First-principles data

La2NiO4 (I4/mmm) was studied in r2SCAN+U, where its theoretical band gap equals 1.73 eV. In the lab, La2NiO4 (I4/mmm) shows a band gap of 4.0 eV (K2NiF4 type).
Within r2SCAN, tetragonal CaBaSiO4 (I-4) is found to have a theoretical band gap of 4.85 eV.
Within r2SCAN+rVV10, tetragonal MnLaSbO (P4/nmm) is found to have a theoretical band gap of 0.71 eV.
tetragonal Mn2La2O3Se2 (I4/mmm) was studied in r2SCAN, where its theoretical band gap equals 1.32 eV. As measured, it has an optical gap of 1.38 eV (powder, absorption onset).
rhombohedral Zn2Y4As2O5 (R-3m) was studied in r2SCAN, where its theoretical band gap equals 1.03 eV.
zinc-blende MnSe (F-43m) was studied in HSE06, where its theoretical band gap equals 3.30 eV. In the lab, MnSe (F-43m) shows a band gap of 3.4 eV (film).
orthorhombic Li2KF3 (Immm) was studied in HSE06, where its theoretical band gap equals 9.53 eV.
hetaerolite (zinc manganite) was studied in r2SCAN, where its theoretical band gap equals 1.25 eV. Measurements on it find a band gap of 1.7 eV (spinel, p-type).
Within HSE06, paraelectric barium aluminate is found to have a theoretical band gap of 5.61 eV. When BaAl2O4 (P63) is measured, the optical gap is 6.5 eV (roughly, at 10 K, by ultraviolet excitation spectroscopy, on a powder).
BaSrAl2O5 (P4/mmm) was studied in HSE06, where its theoretical band gap equals 3.34 eV.
cubic ReTa (Pm-3m) was studied in r2SCAN, where its theoretical band gap equals 0.00 eV.
Within r2SCAN, tetragonal AlMnPt2 (I4/mmm) is found to have a theoretical band gap of 0.00 eV.
Within r2SCAN, cubic strontium manganite is found to have a theoretical band gap of 0.96 eV. As measured, SrMnO3 (4H hexagonal perovskite, P63/mmc) has a band gap of 2.5 eV (film, UV-Vis transmission).
tetragonal Fe2RaAs2 (I4/mmm) was studied in r2SCAN, where its theoretical band gap equals 0.00 eV.
Within r2SCAN+rVV10, tetragonal Ca9Sb2As4O2 (I4/m) is found to have a theoretical band gap of 1.46 eV.
Ba2AlF7 (P42/m) was studied in DD-RSH-CAM with spin-orbit coupling, where its theoretical band gap equals 12.70 eV.
Within HSE06, Li2BaCl4 (I422) is found to have a theoretical band gap of 6.61 eV.
wurtzite lithium fluoride (P63mc) was studied in HSE06, where its theoretical band gap equals 10.02 eV. As measured, LiF (rock-salt, Fm-3m) has a band gap of 14.0 eV (approximate).
Within HSE06, tetragonal BaLaMgO5B (P4bm) is found to have a theoretical band gap of 5.43 eV.
Within r2SCAN, tetragonal MnLaSiF (P4/nbm) is found to have a theoretical band gap of 0.00 eV.
Within r2SCAN, Th2Co15Br2 (P-3) is found to have a theoretical band gap of 0.00 eV.
rhombohedral ZnNdPO (R-3m) was studied in HSE06 (remark: 4f levels left out), where its theoretical band gap equals 1.87 eV.
Within r2SCAN, tetragonal HoSF (P4/nmm) (remark: 4f levels left out) is found to have a theoretical band gap of 1.75 eV.
CoBe (Pm-3m) was studied in r2SCAN, where its theoretical band gap equals 0.00 eV.
Cs3MoO3F3 (R3) was studied in HSE06, where its theoretical band gap equals 5.59 eV.